| crystal | symmetry | system | theory | remark | result | measured |
|---|---|---|---|---|---|---|
| Rb$_{2}$AgAuTe$_{2}$ | #187 | - | optB88-vdW | - | volume per atom 34.7 Å³ per atom | - |
| AgIn3Sb2Te2 | P-4m2 | +1% biaxial strain in the (001) plane | DFT (PBEsol) | - | volume per atom 34.1 Å³ per atom | - |
| ScGe | Cmcm | +1.6% biaxial strain in the (001) plane, other dimensions held | DFT (PBEsol) | without LO-TO splitting | highest-frequency Γ mode without LO–TO splitting 257 cm⁻¹ | - |
| corundum V2O3 | R-3c | -3% biaxial strain in the (10-10) plane, other dimensions held | vdW-DF-cx | - | magnetic moment per atom 0.38 μB/atom | - |
| zinc-blende ZnSe | - | ε = +3% along [001], all other strain components zero | DFT-LDA | without LO-TO splitting | highest-frequency Γ mode without LO–TO splitting 208 cm⁻¹ | unstrained ZnSe (zincblende, F-43m): highest zone-centre phonon = 207 cm⁻¹ (Raman scattering) |
| Y$_{2}$PtAu | #38 | - | DFT-LDA | - | near-Fermi-level density of states (DOS, window half-width ≈ 0.2 eV) 0.638 states/eV per atom; ⟨v$_{F}$⟩ 4.387 10⁵ m/s | - |
| Cs2SCl4Br2 | I4/mmm | - | DFT (PBEsol) | - | bulk elastic modulus 12 GPa | - |
| BaPbTe$_{2}$ | #160 | - | DFT (PBEsol) | without LO-TO splitting | highest-frequency Γ mode without LO–TO splitting 108 cm⁻¹ | - |